Calculated properties

SiH₃Cl (space group Cmc2₁, #36), at 1 GPa
functional: rev-vdW-DF2
atomic volume: 14.2 Å³ per atom

cobalt nickel silicide (CoNiSi₄) (space group Pmmn, #59), (100) biaxial strain, ε = -3%
functional: r²SCAN
atomic volume: 12.1 Å³ per atom

Al₃B₄N₄P₃ (space group R3m, #160)
functional: rev-vdW-DF2
atomic volume: 10.8 Å³ per atom

SnGe5 (space group P21/m), +1% biaxial strain in the (001) plane
functional: r²SCAN
atomic volume: 25.2 Å³ per atom

S (space group C2/c, #15), at 6 GPa
functional: HSE06+D3
atomic volume: 20.2 Å³ per atom
experiment: S (Fddd) at ambient pressure: volume = 26.15 Å³/atom (293 K, diffraction)

intermetallic Zr₂TiBi (space group Cmcm, #63), -0.75% [001] uniaxial strain
functional: GGA-PBEsol
atomic volume: 21.7 Å³ per atom

Pt2Mo-type VNi₂ (space group Immm, #71), (001) biaxial strain, ε = +2.4%
functional: GGA-PBEsol
atomic volume: 11.3 Å³ per atom
experiment: unstrained VNi2 (Immm): volume = 11.57 Å³/atom (diffraction)

barium lanthanum aluminum oxide (BaLaAlO₄) (space group Imma, #74)
functional: GGA-PBEsol
atomic volume: 15.6 Å³ per atom

intermetallic Mo₅W₄ (space group P-3m1, #164)
functional: r²SCAN
atomic volume: 15.8 Å³ per atom

4H-GeC, -3% [0001] uniaxial strain
functional: GFN1-xTB (tight binding)
atomic volume: 12.2 Å³ per atom

SrCu2GeS4 (space group P3221)
functional: r²SCAN
atomic volume: 20.7 Å³ per atom
experiment: SrCu2GeS4 (P32): volume = 20.81 Å³/atom (diffraction)

Ga6AlInAs7Sb (space group Cm), -0.5% uniaxial strain along [001]
functional: GGA-PBEsol
atomic volume: 24.2 Å³ per atom